formula	symmetry	case	method	remark	result	expt.
InPS4	I-4	biaxial ε∥ = +1%, (001) plane	PBE0@PBE	-	calculated lowest direct bandgap 4.275 eV	unstrained InPS4 (I-4): band gap 3.44 eV
FePtNi	I4mm	-	EAM (force field)	-	modulus of rigidity (Hill average) 67.28 GPa; Young's modulus E in the Hill approximation 183.8 GPa; c11 254.9 GPa; c12 211.5 GPa; c13 208.5 GPa; c33 290.4 GPa	-
La2FeBiO6	R-3	-	PBE	not the ground state	V/N 14.9 A^3/atom	-
hexagonal diamond Sn	-	-	LDA	-	V/N 32.9 A^3/atom	Sn (I41/amd): volume 27.05 Å³/atom (diffraction)
NbP	I41md	-	r²SCAN	-	formation enthalpy -1.10 eV atom⁻¹	-
TaSi3C4	Cm	-	GFN1-xTB (tight binding)	-	DOS within ~0.2 eV of EF 0.542 states/eV per atom	-
SnGeSi	P3m1	+2.4% uniaxial deformation along [0001]	GFN1-xTB (tight binding)	-	V/N 26.4 A^3/atom	-
Li2TaNbO6	Pmm2	-	PBE	-	calculated lowest direct bandgap 2.571 eV	-
ZrHfCN	R3m	-	rev-vdW-DF2	-	calculated band-gap energy 0.00 eV	-
Se	P3121	biaxial ε∥ = -1.5%, (0001) plane	r2SCAN+D3(BJ)	doubtful: it relaxed to a cell whose proportions differ from the given one's by over 8%	calculated band-gap energy 0.98 eV	unstrained Se (P3121): band gap 1.85 eV (300 K)
ordered Ge0.75Si0.25	P-6m2	-3% uniaxial deformation along [0001]	r²SCAN	-	energy relative to the unstrained structure 11.91 meV atom⁻¹; uniaxial tensile stress (negative in compression) -5.578 GPa	-
NbCoB	P-62m	-	PBEsol	-	V/N 10.7 A^3/atom	-
HfSiO4	Pmmm	at 5 GPa	rSCAN	-	directional harmonic mean hole mass ⟨1/mh*⟩⁻¹ 2.205 m₀	-
Sn2CuO3	Cmm2	-	rSCAN	doubtful: it includes the strain energy of another functional's geometry	formation enthalpy -1.13 eV atom⁻¹	-
Ba2SrZr3O9	P-3m1	-	PBE	-	V/N 15.0 A^3/atom	-
GeSi4C5	I-4m2	-	GFN1-xTB (tight binding)	without LO-TO splitting	maximum zone-center phonon frequency (no LO-TO splitting) 754 cm-1	-
MnS	Fm-3m	-	LDA	not the ground state; without LO-TO splitting	maximum zone-center phonon frequency (no LO-TO splitting) 280 cm-1	highest zone-centre phonon 185 cm⁻¹ (rock salt, infrared reflectance)
SrTiO3	P4mm	biaxial ε∥ = +1.6%, (001) plane	HSE06	doubtful: it includes the strain energy of another functional's geometry	energy relative to the unstrained structure 5.190 meV atom⁻¹	-
GeS	-	sheet	rev-vdW-DF2	-	electron affinity 3.51 eV	-
MgZnF4	I41/amd	at 5 GPa	PBE	-	effective mass of electrons 0.47 m₀	-
Y2ScAlO6	P-6m2	-	SevenNet-l3i5 (machine-learned potential)	-	K0 161 GPa	-
MnP-type FeP	-	biaxial ε∥ = +2%, (001) plane	PET-OMat-S (machine-learned potential)	not the ground state	energy relative to the unstrained structure 10.49 meV atom⁻¹; average in-plane normal stress (+ tensile, − compressive) 7.096 GPa	-
ordered W0.5Mo0.5S2	-	sheet, +1% equibiaxial in-plane strain	PET-OMat-S (machine-learned potential)	without LO-TO splitting	maximum zone-center phonon frequency (no LO-TO splitting) 443 cm-1	-
ordered Sn0.2Si0.8C	R3m	biaxial ε∥ = +1.2%, (11-20) plane	GFN1-xTB (tight binding)	doubtful	effective mass of electrons 0.67 m₀	-
RbAlO2	Fd-3m	biaxial ε∥ = +1.5%, (110) plane	PBE	-	ρ 3.516 g/cc; mean nearest-neighbour distance 2.163 Å; shortest center-to-vertex distance in the Al coordination polyhedron 1.761 Å; longest Al–neighbour distance in the first coordination sphere 1.778 Å; relative change in the (110) interplanar spacing -0.871 %	-
Sr2NbTiO6	P4/mmm	-1.5% biaxial strain in the (001) plane	SevenNet-l3i5 (machine-learned potential)	-	V/N 12.8 A^3/atom	-
ordered Hf0.75Zr0.25O2	P-42m	ε = +1% along [001], all other strain components zero	PET-MAD-S 1.6 (machine-learned potential)	-	energy relative to the unstrained structure 1.132 meV atom⁻¹; uniaxial tensile stress (negative in compression) 3.099 GPa	-
chalcopyrite BeSiN2	I-42d	-0.8% uniaxial strain along [001]	HSE06@PBE	-	calculated lowest direct bandgap 4.795 eV	-
MgZn2O3	C2/m	-	PBEsol	-	effective mass of electrons 0.23 m₀	-
SrCaC2O6	Pmc21	-	PBEsol	-	calculated band-gap energy 4.79 eV	-
Mg2ScPO2	I4/mmm	under an applied pressure of 16 GPa	r²SCAN	-	DOS within ~0.2 eV of EF 0.015 states/eV per atom	-
VAlO3	R32	ε = +3% along [11-20], all other strain components zero	PBEsol	-	net magnetic moment μ 0.40 Bohr magnetons per atom	-